First-principles data

As measured, unstrained C (Fd-3m) has a volume of 5.67 Å³/atom (303 K, diffraction). At the r2SCAN level, C (Fd-3m) (-0.5% uniaxial strain along [110]) shows a cell volume per atom of 5.6 A^3/atom.
In the lab, unstrained WN (P-6m2) shows a volume of 10.23 Å³/atom (diffraction). At the PET-OMAD-S (machine-learned potential) level, WN (P63mc, No. 186) (+4.5% biaxial strain in the (0001) plane) shows a cell volume per atom of 12.1 A^3/atom.
Experimentally, unstrained Co3Sn2S2 (R-3m) has a volume of 15.54 Å³/atom (diffraction). At the PBE level, shandite-type Co3Sn2S2 (+4.5% biaxial strain in the (10-10) plane) shows a cell volume per atom of 16.7 A^3/atom.
Measurements on CaCO3 (Ama2) at ambient pressure find a volume of 12.22 Å³/atom (diffraction). At the PBE level, CaCO3 (Ama2, No. 40) (at 5 GPa) shows a cell volume per atom of 11.8 A^3/atom.
At the PBEsol level, W3RuCN3 (P3m1, No. 156) shows a cell volume per atom of 10.1 A^3/atom.
According to PBE+D3(BJ), NiAs-type BaO has a cell volume per atom of 20.5 A^3/atom.
At the r2SCAN+D3(BJ) level, AsCl5 (P21/c, No. 14) shows a cell volume per atom of 29.1 A^3/atom.
According to PET-MAD-S 1.6 (machine-learned potential), PtNiAlAs (Pmn21, No. 31) (-0.75% biaxial strain in the (001) plane) has a cell volume per atom of 14.7 A^3/atom.
According to MACE-MPA-0 (machine-learned potential), CuFePt2F12 (P-1, No. 2) has a cell volume per atom of 13.8 A^3/atom.
At the PBEsol level, Cu6GaSn (Pmm2, No. 25) (+0.8% biaxial strain in the (001) plane) shows a cell volume per atom of 13.1 A^3/atom.
At the LDA level, CdBe2Ge2 (P4/nmm, No. 129) shows a cell volume per atom of 14.9 A^3/atom.
At the MACE-MPA-0 (machine-learned potential) level, MgZnTi2O6 (R3, No. 146) shows a cell volume per atom of 10.6 A^3/atom.
According to PBEsol, ScZrC2 (R-3m, No. 166) has a cell volume per atom of 12.6 A^3/atom.
Measurements on Ga (Cmcm) find a volume of 18.68 Å³/atom (257 K, diffraction). At the MACE-MPA-0 (machine-learned potential) level, Ga (Fm-3m, No. 225) shows a cell volume per atom of 18.8 A^3/atom.
According to PBE, Y2Se2Te (I-4m2) has a cell volume per atom of 34.4 A^3/atom.
According to LDA, B2NAs (Cm, No. 8) has a cell volume per atom of 10.4 A^3/atom.
At the SevenNet-0 (machine-learned potential) level, PbCaTi2O6 (P4/mmm, No. 123) shows a cell volume per atom of 12.1 A^3/atom.
As measured, unstrained WO3 (P4/nmm) has a volume of 13.83 Å³/atom (diffraction). At the r2SCAN level, WO3 (P4/nmm) (-1.6% biaxial strain in the (001) plane) shows a cell volume per atom of 13.8 A^3/atom.
According to SevenNet-0 (machine-learned potential), Li3In (Fm-3m, No. 225) has a cell volume per atom of 18.4 A^3/atom.
According to PBE, PbRe2O6 (R-3m) (+2.4% uniaxial strain along [0001]) has a cell volume per atom of 13.9 A^3/atom.
At the GFN1-xTB (tight binding) level, CSi7 (Cm, No. 8) (-0.75% biaxial strain in the (001) plane) shows a cell volume per atom of 18.7 A^3/atom.
According to r2SCAN, CuRh2Se4 (Fd-3m, No. 227) (+1.6% biaxial strain in the (001) plane) has a cell volume per atom of 19.8 A^3/atom.
Experiment gives CrN (Fm-3m) a volume of 8.92 Å³/atom (diffraction). At the PBE level, cubic CrN (remark: not the ground state) shows a cell volume per atom of 8.9 A^3/atom.
According to PET-OMAD-S+D3(BJ) (machine-learned potential), wurtzite BeS (P63mc, No. 186) has a cell volume per atom of 13.8 A^3/atom.
According to PBE, Ti3Co3GeSi2 (P-62m, No. 189) has a cell volume per atom of 13.3 A^3/atom.
In experiments on LiTaO3 (R3c), the volume is 10.57 Å³/atom (293 K, diffraction). At the PBE level, LiTaO3 (P4/mbm) shows a cell volume per atom of 11.6 A^3/atom.
According to PBE+D3(BJ), TaPtS4 (P2/m) has a cell volume per atom of 19.1 A^3/atom.
In experiments on unstrained W2CoB2 (Immm), the volume is 10.26 Å³/atom (diffraction). According to PBEsol, W2CoB2 (Immm, No. 71) (-0.5% uniaxial strain along [100]) has a cell volume per atom of 10.1 A^3/atom.
In the lab, unstrained HfO2 (P21/c) shows a volume of 11.53 Å³/atom (diffraction). According to PBE, HfO2 (P42/nmc) (-0.8% biaxial strain in the (001) plane) has a cell volume per atom of 11.2 A^3/atom.
According to PBE, Co3Pd5Ni2 (P3m1, No. 156) (at 7.5 GPa) has a cell volume per atom of 12.9 A^3/atom.
Experimentally, unstrained AlCu (C2/m) has a volume of 14.03 Å³/atom (diffraction). According to EAM (force field), AlCu (R-3m) (+2.4% biaxial strain in the (10-10) plane) has a cell volume per atom of 13.3 A^3/atom.
At the PBE+D3 level, GaAl2N3 (P3m1) shows a cell volume per atom of 10.8 A^3/atom.